Calculations on Ga4AlPAs4 (Cm) with GFN1-xTB (tight binding) yield an atomic volume of 23.2 Å^3/atom.

With rev-vdW-DF2+U, we obtain for the potassium manganese fluoride K2MnF4 (I4/mmm) (+1.5% strain applied along the [110] axis) a total magnetic moment per atom of 0.00 μB/atom.

Calculations on intermetallic CoPd4Ga (Pnma) with DFT-PBE yield a length of lattice vector a of 11.11 angstrom, a length of lattice vector b of 3.918 angstrom and a c-axis lattice parameter of 8.076 angstrom.

With DFT-r2SCAN, we obtain for the cadmium titanium oxide CdTiO3 (R3c) a ΔE_f of -2.52 eV/atom. In experiments on CdTiO3 (R-3), the formation enthalpy is -1231 kJ/mol, or -2.551 eV/atom (298 K, Barin's thermochemical tables).